First-principles data

cubic BaFeO3 (space group Pm-3m), Cu substituting for Fe, 1 in 7 by DFT-r2SCAN (remark: doubtful: the cells may differ in a second way, such as a distortion that only some of them made, so their differences needn't come from the stated change) → a-axis length 3.960 angstrom
Pd₉Ca₂Sb₄ (space group P3̄m1), Pdᵢ⁰, 45 atoms per supercell by r2SCAN+SOC → electronic density of states near the Fermi level (within about 0.4 eV) 0.458 states/eV per atom
Hf₂CSb (space group P6₃/mmc) by PET-OMat-S (machine-learned potential) → bulk modulus 145 GPa
Bi₂BaF₁₂ (space group P1̄), Cl_F (site 4 of 6), site fraction 1/24 by r2SCAN+D3(BJ) → ΔE_sub 1.72 eV
FeCo5 (space group P4/mmm), (110) surface, 5.2 Å film by DFT-PBEsol → surface energy γ 2.97 J/m²
SnCl₂ (space group C2/m) by DFT (LDA) → volume per atom 25.1 Å³ per atom; vs experimental value: SnCl2 (Pnma): volume = 26.49 Å³/atom (diffraction)
Nb2V3Rh (space group P63/mmc) by DFT-PBEsol → c33 351.6 GPa, c44 79.54 GPa, Poisson's ratio νH in the Hill approximation 0.333
tetragonal Ru₂Ge₃, Tc_Ru (site 1 of 3), site fraction 1/16 by DFT-HSE06 → theoretical largest gap near EF 0.691 eV, theoretical E_LUMO − E_HOMO 0.000 eV; vs experimental value: undoped Ru2Ge3 (tetragonal high-temperature phase, P-4c2): band gap = 0.34 eV (high-temperature phase, gap derived from resistivity, resistivity vs temperature)
Bi₂Te₃ (space group R3m), 2D sheet, 3-layer by HISS (remark: doubtful) → ionization potential (IP) 5.52 eV; vs experimental value: Bi2Te3 (R-3m): ionisation energy = 5.3 eV (photoemission threshold)
Sc2PtPd (space group P4/mmm), Lu substituting for Sc, 1 in 16 by DFT-r2SCAN → a-axis length 4.640 angstrom, length of lattice vector c 3.324 angstrom, average bond length at the dopant site (8 nearest neighbors) 2.905 angstrom, relative variation of the volume per atom 0.752 %
Ni₄Pt₂Pd₂SiGe₃ (space group Pm) by DFT-PBEsol → enthalpy of formation -0.53 eV/atom
InGaAs2 (space group P-4m2) by DFT-PBEsol → theoretical bandgap 0.00 eV; vs experimental value: Ga0.5In0.5As (alloy, F-43m): band gap = 0.72 eV (polycrystal, 300 K, direct, n = 5e16 to 2.5e18 cm-3, photoconductivity)
GaK (space group Pnma), Heᵢ⁰, 32 atoms per supercell by DFT-PBEsol → electronic density of states near the Fermi level (within about 0.4 eV) 0.333 states/eV per atom
TlGdS₂ (space group R3̄m), Tlᵢ⁰, 28-atom cell, chemical potentials of the pure elements by DFT-PBEsol → formation enthalpy 2.12 eV
Cu₄I₃Cl (space group P4̄3m), V_I⁰, 32-atom cell, chemical potentials of the pure elements by DFT-PBEsol → formation enthalpy 2.16 eV
NbTaSi₂P₂ (space group P4mm), S_P (next to 4 Nb, 4 P and 1 Ta), site fraction 1/16 by DFT-PBEsol → electronic density of states near the Fermi level (within about 0.4 eV) 0.234 states/eV per atom